r2SCAN gives the (001) surface of Zr2Tc [Cmcm] (remark: on (001), next to Zr) an energy of H2's fragments side by side in r2SCAN of -2.12 eV.
a learned potential, on slabs that it relaxed and DFT didn't gives Hf₃Ni₄As₄ (hafnium nickel arsenide) [Pm] a mean surface energy of the equilibrium shape, from slabs that a learned potential relaxed and DFT didn't of 1.72 J/m², a share of the equilibrium shape on its main form of face, from slabs that a learned potential relaxed and DFT didn't of 22 %, a flatness of the equilibrium shape, from slabs that a learned potential relaxed and DFT didn't of 1.162, an elongation of the equilibrium shape, from slabs that a learned potential relaxed and DFT didn't of 1 and a sphericity of the equilibrium shape, from slabs that a learned potential relaxed and DFT didn't of 0.95.
RPA, on RPBE's structures gives the (110) facet of HfTa₃Si₂ (hafnium tantalum silicide) [Fmm2] an adsorption energy of CO in the RPA of -1.90 eV.
r2SCAN predicts that SrY₂F₈ (strontium yttrium fluoride) [C2/m] has a bulk modulus of 90 GPa.
BEEF-vdW gives V₂B₃ (vanadium boride) [Cmcm] (compare: mixture) a formation energy in BEEF-vdW of -0.799 eV per atom, a spread of the formation energy over BEEF-vdW's ensemble of 0.106 eV per atom, a spread of the energy above the mixture of its competing phases of 2 meV per atom and a share of the ensemble in which it lies below the mixture of its competing phases of 32 %. Measurements on it find a formation enthalpy of -0.71551 eV/atom (298 K).
r2SCAN gives the (111) surface of HfPtZn2 [Fm-3m] a surface energy of 1.76 J/m².
r2SCAN predicts that BiScO₄ (bismuth scandium oxide) [P2/c] has an electronic permittivity by r2SCAN of 5.45.
r2SCAN gives Zr4C3 [C2/m] a density of 6.34 g/cm³, an energy above competing phases of 12 meV/atom, a cohesive energy of 7.44 eV/atom and a states at Fermi level of 0.33 per eV per atom.
r2SCAN predicts that a neutral Se vacancy in MgZn3Se4 [I-42m] (Se-rich) has a formation energy of 3.94 eV.
r2SCAN predicts that a carbon interstitial in intermetallic Sc₂Zn₃Ga₃ [Pmmm] has a binding energy of one added C atom of -1.30 eV, a volume that one added C atom takes up of 9.6 Å³ and a change of the cell's net moment with one C atom added of 0.00 μB.
HSE06 gives CdZn4S5 [I-4] a theoretical band gap of 3.09 eV. In the lab, CdZn4S5 (alloy, F-43m) shows a band gap of 3.25 eV (film, 190 nm, optical absorption).
r2SCAN gives the (001) surface of Ta3Al [Cmcm] (remark: on (001), next to Ta) a transition-state energy for splitting H2O in r2SCAN of -0.49 eV.